Formula, Space group, experiment, Functional, Bulk modulus [GPa]
N-phase sodium metaniobate, -, NaNbO3 (Pbcm): bulk modulus = 157.5 GPa (298 K), PBEsol, 116
Hg6SSe5, P3m1, -, PET-OMat-S (machine-learned potential), 42
NbWGeSi3, Amm2, -, PET-OMAD-S (machine-learned potential), 181
wurtzite aluminium arsenide, P63mc, "AlAs (zincblende, F-43m): bulk modulus = 77 GPa", PBEsol, 72
HgZn3S2Se2, P3m1, -, LDA, 72
face-centered cubic cobalt metal, -, bulk modulus = 182 GPa (300 K), PBEsol, 246
YScN2, P4/mmm, -, PET-MAD-S 1.6 (machine-learned potential), 162
YSc4InN6, P4mm, -, PET-OMat-S (machine-learned potential), 171
Na2InClBr2, P3m1, -, PET-MAD-S 1.6 (machine-learned potential), 22
ZnCdCu4Si2Se8, Pm, -, PET-OMat-S+D3(BJ) (machine-learned potential), 69
LuGdTe2, R-3m, -, PET-OMat-S (machine-learned potential), 58
YReRu2Si2, Cmmm, -, SevenNet-0 (machine-learned potential), 186
Zn8SSe4Te3, P3m1, -, PET-OMat-S (machine-learned potential), 50
Mo3Ru3Ge2Si, P-6, -, PET-OMat-S (machine-learned potential), 225
gold, -, "bulk modulus = 171.7 GPa (298 K, adiabatic, from single-crystal constants)", PBE, 142
CsRbLu2Se4, P1, -, SevenNet-l3i5 (machine-learned potential), 35